Simulation summary

When thallium strontium indium chloride (TlSrInCl6) [P-31c] is calculated with r2SCAN+SOC, the SOC-corrected r2SCAN band gap is 3.59 eV. When Li2ZnGeO4 (lithium zinc germanate) [Pmn21] is calculated with r2SCAN+SOC, the SOC-corrected r2SCAN band gap is 3.83 eV. We ran r2SCAN+SOC on calcium tantalum nitride (CaTa2N4) [Cmcm] and found that its SOC-corrected r2SCAN band gap is 0.64 eV. We ran r2SCAN+SOC on calcium aluminum titanium oxide (Ca3Al2TiO8) [P21] and found that its SOC-corrected r2SCAN band gap is 3.56 eV. When CaBi2S2F4 [I4/mmm] is calculated with r2SCAN+SOC, the SOC-corrected r2SCAN band gap is 1.62 eV. We ran r2SCAN+SOC on Ta3O6N [Cm] and found that its SOC-corrected r2SCAN band gap is 2.49 eV. As measured, SbSeI (Pnma) has a band gap of 1.71 eV. We ran r2SCAN+SOC on SbSeI (antimony selenoiodide) [Pnma] and found that its SOC-corrected r2SCAN band gap is 1.49 eV. We ran r2SCAN+SOC on CsSr2IO6 [R3] and found that its SOC-corrected r2SCAN band gap is 3.17 eV. When MgGeS3 [C2/m] is calculated with r2SCAN+SOC, the SOC-corrected r2SCAN band gap is 2.02 eV. When SrSeO4 (strontium selenate) [Cmce] is calculated with r2SCAN+SOC, the SOC-corrected r2SCAN band gap is 4.61 eV. We ran r2SCAN+SOC on (NS2)(AsF6) [C2/m] and found that its SOC-corrected r2SCAN band gap is 2.62 eV. We ran r2SCAN+SOC on Ba4In2Te2S5 [P4/mbm] and found that its SOC-corrected r2SCAN band gap is 2.29 eV. We ran r2SCAN+SOC on Ba2CaC6O6N6 [R-3] and found that its SOC-corrected r2SCAN band gap is 5.08 eV. When La3CBr5 [C2/c] is calculated with r2SCAN+SOC, the SOC-corrected r2SCAN band gap is 2.45 eV. We ran r2SCAN+SOC on CaAsO3 [P1] and found that its SOC-corrected r2SCAN band gap is 3.33 eV. We ran r2SCAN+SOC on α-quartz-type gallium arsenate and found that its SOC-corrected r2SCAN band gap is 4.13 eV. We ran r2SCAN+SOC on cesium beryllium vanadium oxide (CsBeVO4) [Pnma] and found that its SOC-corrected r2SCAN band gap is 3.66 eV. When RbSiS3 [P-1] is calculated with r2SCAN+SOC, the SOC-corrected r2SCAN band gap is 2.60 eV. We ran r2SCAN+SOC on C18H17BrO4 [P-1] and found that its SOC-corrected r2SCAN band gap is 2.17 eV. When boyleite (ZnSO4·4H2O) is calculated with r2SCAN+SOC, the SOC-corrected r2SCAN band gap is 5.56 eV. We ran r2SCAN+SOC on C5H6N6S4 [P-1] and found that its SOC-corrected r2SCAN band gap is 2.63 eV. We ran r2SCAN+SOC on Na6WO6 [R-3] and found that its SOC-corrected r2SCAN band gap is 3.39 eV. When C2H9N9O [P-1] is calculated with r2SCAN+SOC, the SOC-corrected r2SCAN band gap is 4.47 eV. We ran r2SCAN+SOC on Sr6Au(CN2)2N3 [P21212] and found that its SOC-corrected r2SCAN band gap is 1.20 eV.